According to PET-OMAD-S (machine-learned potential), CdGePAs [P1] has a volume per atom of 23.5 Å³/atom. At the MEAM (force field) level, elemental manganese (Mn) [P6₃/mmc] (under a pressure of 10 GPa, starting symmetry P63/mmc) shows a volume per atom of 11.7 Å³/atom. When Mn (I-43m) at ambient pressure is measured, the volume is 12.20 Å³/atom (diffraction). According to HSE06, Ba2SnTiO6 [Fm-3m] has a volume per atom of 13.3 Å³/atom. At the r²SCAN level, Sr2AgSn [P21/m] shows a volume per atom of 33.6 Å³/atom. According to MACE-MPA-0 (machine-learned potential), ordered ScSn₀.₇₅Ge₀.₂₅ [Pmm2] has a volume per atom of 22.7 Å³/atom. According to PBEsol, Rb2ScSbSe4 [P2/m] has a volume per atom of 28.4 Å³/atom. According to PET-MAD-S 1.6 (machine-learned potential), La4BiTe3 [Cmmm] has a volume per atom of 34.4 Å³/atom. At the SevenNet-0 (machine-learned potential) level, MnAu₂In [Pmmm] shows a volume per atom of 18.2 Å³/atom. According to LDA, wurtzite germanium carbide [P6₃mc] (-1.5% isotropic strain within the (0001) plane) has a volume per atom of 11.3 Å³/atom. According to PBEsol, sodium monoxide (Na₂O) [Fd3̄m] (-2% isotropic strain within the (111) plane) has a volume per atom of 40.2 Å³/atom. When unstrained Na2O (Fm-3m) is measured, the volume is 14.25 Å³/atom (diffraction). According to r²SCAN, NaLiGeTeO6 [R3] has a volume per atom of 11.4 Å³/atom. At the HSE06 level, tellurium (Te) [Pm3̄m] (at 6 GPa) shows a volume per atom of 29.0 Å³/atom. When Te (P3121) at ambient pressure is measured, the volume is 33.94 Å³/atom (diffraction).